low-temperature orthorhombic CuLa2O4, uniaxial [010] strain of +3% by r2SCAN meta-GGA -> lattice constant a 5.275 Å, lattice constant b 13.52 Å, lattice constant c 5.405 Å, density 6.987 g/cm³, mean distance to the nearest neighbour 2.170 Å, shortest distance from O to its first shell of neighbours 1.893 Å; vs experimental value: CuLa2O4 (Cmce): a = 5.356 Å (X-ray powder diffraction, on the paper's own axes); unstrained CuLa2O4 (Cmce): density = 7.03 g/cm³ (single crystal, annealed in N2)
GdCuSTe [R-3m], +0.5% uniaxial strain along [0001] by GGA-PBEsol -> lattice constant a 4.371 Å, lattice constant c 33.51 Å, density 6.836 g/cm³, mean distance to the nearest neighbour 2.645 Å, shortest distance from S to its first shell of neighbours 2.658 Å, longest distance from S to its first shell of neighbours 2.827 Å
orthorhombic Lu2O3 [No. 63], biaxial ε∥ = -2%, (010) plane by r2SCAN meta-GGA -> lattice constant a 3.110 Å, lattice constant b 10.64 Å, lattice constant c 7.442 Å, density 10.73 g/cm³, mean distance to the nearest neighbour 2.191 Å, shortest distance from Lu to its first shell of neighbours 2.156 Å; vs experimental value: unstrained Lu2O3 (bcc, Ia-3): density = 9.42 g/cm³
monoclinic C3Ta2Zr2 [No. 12], external pressure of 3 GPa by r2SCAN meta-GGA -> lattice constant a 10.92 Å, lattice constant b 3.245 Å, lattice constant c 5.502 Å, density 10.21 g/cm³, mean distance to the nearest neighbour 2.195 Å, shortest distance from Zr to its first shell of neighbours 2.290 Å
4H hexagonal Ag, uniaxial [11-20] strain of -2% by r2SCAN meta-GGA -> lattice constant a 2.901 Å, lattice constant c 9.598 Å, density 10.41 g/cm³, mean distance to the nearest neighbour 2.833 Å, shortest distance from Ag to its first shell of neighbours 2.833 Å, longest distance from Ag to its first shell of neighbours 2.921 Å; vs experimental value: unstrained Ag (Fm-3m): density = 10.5 g/cm³ (bulk); unstrained Ag (P63/mmc): a = 2.886, c = 10 Å (diffraction)
In2GaSb3 [C2/c] by r2SCAN meta-GGA (remark: doubtful: the k-mesh, or the interpolation on it, may be too coarse) -> lattice constant a 7.300 Å, lattice constant b 12.62 Å, lattice constant c 7.359 Å
graphite (C) [No. 194] by r2SCAN+rVV10 -> lattice constant a 2.457 Å, lattice constant c 6.650 Å, density 2.294 g/cm³, mean distance to the nearest neighbour 1.419 Å, shortest distance from C to its first shell of neighbours 1.419 Å, longest distance from C to its first shell of neighbours 1.419 Å; vs experimental value: a = 2.46, c = 6.71 Å (hexagonal), density = 3.52 g/cm³ (hexagonal diamond (lonsdaleite, 2H), theoretical density from lattice constants)
orthorhombic AgPS [No. 62], external pressure of 1 GPa by HSE06 hybrid DFT -> lattice constant a 11.96 Å, lattice constant b 3.510 Å, lattice constant c 5.883 Å, density 4.597 g/cm³, mean distance to the nearest neighbour 2.179 Å, shortest distance from P to its first shell of neighbours 2.055 Å
rhombohedral Co2NiSi2 [No. 160] by GGA-PBEsol -> lattice constant a 3.782 Å, lattice constant c 12.78 Å, density 7.327 g/cm³, mean distance to the nearest neighbour 2.291 Å
orthorhombic CoFeMn2 [No. 38] by r2SCAN meta-GGA -> lattice constant a 3.842 Å, lattice constant b 2.422 Å, lattice constant c 17.50 Å, density 9.164 g/cm³, mean distance to the nearest neighbour 2.335 Å, shortest distance from Co to its first shell of neighbours 2.318 Å
C14H8N2 [P21], at 3 GPa by r2SCAN+D3(BJ) -> lattice constant a 3.473 Å, mean distance to the nearest neighbour 1.144 Å, shortest distance from H to its first shell of neighbours 1.074 Å, longest distance from H to its first shell of neighbours 1.080 Å; vs experimental value: C14H8N2 (P21): a = 3.78, b = 11.368, c = 12.089 Å (single crystal, 173 K, single-crystal diffraction, on the paper's own axes)
CsCl-type RhIn [Pm-3m] by r2SCAN meta-GGA -> lattice constant a 3.209 Å, density 10.94 g/cm³, mean distance to the nearest neighbour 2.779 Å, shortest distance from Rh to its first shell of neighbours 2.779 Å, longest distance from Rh to its first shell of neighbours 2.779 Å; vs experimental value: a = 3.196 Å (diffraction)
rhombohedral Bi2GeTe4 [No. 166], biaxial ε∥ = +2%, (10-10) plane by r2SCAN+rVV10 -> lattice constant a 4.318 Å, lattice constant c 42.89 Å, density 7.094 g/cm³, mean distance to the nearest neighbour 3.023 Å, shortest distance from Ge to its first shell of neighbours 2.996 Å, longest distance from Ge to its first shell of neighbours 3.019 Å; vs experimental value: unstrained Bi2GeTe4 (hexagonal, R-3m): density = 7.54 g/cm³ (experimental density); unstrained Bi2GeTe4 (trigonal, R-3m): a = 4.323 Å
hexagonal ordered Si0.5Sn0.5 [No. 186] by r2SCAN meta-GGA -> lattice constant a 4.237 Å, lattice constant c 6.992 Å, density 4.484 g/cm³, mean distance to the nearest neighbour 2.600 Å, shortest distance from Si to its first shell of neighbours 2.600 Å, longest distance from Si to its first shell of neighbours 2.615 Å
PbGe2Si5 [Pmm2], +2.4% uniaxial strain along [001] by r2SCAN meta-GGA -> lattice constant a 3.974 Å, lattice constant b 3.971 Å, lattice constant c 11.67 Å, density 4.445 g/cm³, mean distance to the nearest neighbour 2.435 Å, longest distance from Pb to its first shell of neighbours 2.622 Å
monoclinic Cl4In2RbTl [No. 10] by GGA-PBEsol -> lattice constant a 7.780 Å, lattice constant b 4.503 Å, lattice constant c 7.782 Å, density 4.273 g/cm³, mean distance to the nearest neighbour 3.164 Å, β of the conventional cell 109.5 °
Nb2BiS6 [C2/m], -1.5% biaxial strain in the (001) plane by r2SCAN meta-GGA -> lattice constant a 11.43 Å, lattice constant b 4.754 Å, lattice constant c 8.434 Å, density 4.676 g/cm³, mean distance to the nearest neighbour 2.447 Å, shortest distance from Nb to its first shell of neighbours 2.382 Å
tetragonal ordered In0.25Ga0.5Al0.25Sb [No. 111] by HSE06 hybrid DFT -> lattice constant a 6.242 Å, lattice constant c 6.254 Å, density 5.235 g/cm³, mean distance to the nearest neighbour 2.691 Å
trigonal S2TaTe2W [No. 156], biaxial ε∥ = -2.4%, (0001) plane by r2SCAN+D3(BJ) -> lattice constant a 3.301 Å, lattice constant c 26.92 Å, density 8.946 g/cm³, mean distance to the nearest neighbour 2.571 Å, shortest distance from S to its first shell of neighbours 2.413 Å, longest distance from S to its first shell of neighbours 2.437 Å
trigonal C4SiTa2Ti [No. 156] by r2SCAN meta-GGA -> lattice constant a 3.324 Å, lattice constant c 10.77 Å, density 7.831 g/cm³, mean distance to the nearest neighbour 1.997 Å, shortest distance from Si to its first shell of neighbours 1.899 Å, longest distance from Si to its first shell of neighbours 1.979 Å
cubic Be3MgSe4 [No. 215] by HSE06 hybrid DFT -> lattice constant a 5.356 Å, density 3.970 g/cm³, mean distance to the nearest neighbour 2.297 Å, shortest distance from Be to its first shell of neighbours 2.271 Å, longest distance from Be to its first shell of neighbours 2.271 Å
trigonal ordered Sn0.8Ge0.2S0.8Se1.2 [No. 156], uniaxial [0001] strain of +2.4% by HSE06+D3 -> lattice constant a 3.697 Å, lattice constant c 31.82 Å, density 5.066 g/cm³, mean distance to the nearest neighbour 2.602 Å, shortest distance from Se to its first shell of neighbours 2.570 Å, longest distance from Se to its first shell of neighbours 2.670 Å
trigonal CGe [No. 156], biaxial ε∥ = -3%, (0001) plane by r2SCAN+rVV10 -> lattice constant a 2.794 Å, lattice constant c 10.64 Å, density 5.863 g/cm³, mean distance to the nearest neighbour 1.852 Å, shortest distance from C to its first shell of neighbours 1.677 Å, longest distance from C to its first shell of neighbours 1.981 Å
monoclinic OS2Se3Sn4Te2 [No. 6], biaxial ε∥ = +0.8%, (001) plane by r2SCAN+rVV10 -> lattice constant a 6.521 Å, lattice constant b 3.808 Å, lattice constant c 12.44 Å, density 5.630 g/cm³, mean distance to the nearest neighbour 2.577 Å, shortest distance from S to its first shell of neighbours 2.596 Å